formula & space group & functional & remark & result & measured \\
\hline
BiAuSc2O6 & Cm & PET-MAD, harmonic, on a structure that the potential relaxed and DFT didn't & - & lowest Γ-point optical phonon frequency from a machine-learned potential (negative if imaginary) 29 cm⁻¹; highest Γ-point phonon frequency without LO-TO splitting (machine-learning potential) 674 cm⁻¹; MLIP-predicted frequency of the softest cell-doubling mode (negative for an unstable mode) 29 cm⁻¹; MLIP minimum phonon frequency ω$_{min}$ (negative if imaginary, otherwise 0) 0 cm⁻¹; highest phonon frequency from a machine-learned interatomic potential 707 cm⁻¹; ⟨ω$_{ph}$⟩ (ML potential) 322 cm⁻¹ & - \\
Cu$_2$MnO$_6$Ti & #1 & r²SCAN+U & - & formation energy from the elements -1.77 eV per atom & - \\
anatase titanium dioxide & #141 & r²SCAN+rVV10 & - & volume per atom 11.3 A^3/atom & volume 11.36 Å³/atom (diffraction) \\
Cu$_2$MoO$_5$ & #2 & r²SCAN+U & the magnetic order is undecided & highest magnetic moment on any atom 0.69 μ_B; J$_s$ 0.24 T; energy gain of the FM state over the most stable alternative spin configuration 0.0 meV per magnetic atom & - \\